CClN (Pmmn): theory against experiment

Highest zone-center phonon (calculated without LO-TO splitting): calculated: HSE06+D3 2350 cm⁻¹; PET-OMAD-S+D3(BJ) (machine-learned potential) 2219 cm⁻¹; PET-OMat-S+D3(BJ) (machine-learned potential) 2238 cm⁻¹; rVV10 2215 cm⁻¹; r²SCAN+D3(BJ) 2265 cm⁻¹; DFT-LDA 2238 cm⁻¹; PBEsol+D3(BJ) 2214 cm⁻¹ | measured: 2210 cm⁻¹ (polycrystal, 78 K, Raman)
Volume: calculated: PET-OMAD-S+D3(BJ) (machine-learned potential) 19.07 Å³/atom; PBEsol+D3(BJ) 19.07 Å³/atom; PBE+D3 20.7 Å³/atom; r²SCAN+rVV10 19.06 Å³/atom; rVV10 18.98 Å³/atom; DFT-LDA 17.26 Å³/atom; r²SCAN+D3(BJ) 19.58 Å³/atom; rev-vdW-DF2 19.46 Å³/atom; PET-OMat-S+D3(BJ) (machine-learned potential) 20.26 Å³/atom; revPBE+D3 20.6 Å³/atom; r²SCAN+D4 19.78 Å³/atom; r2SCAN meta-GGA 21 Å³/atom; HSE06+D3 21.51 Å³/atom; optB86b-vdW 19.57 Å³/atom | measured: 21.63 Å³/atom (diffraction)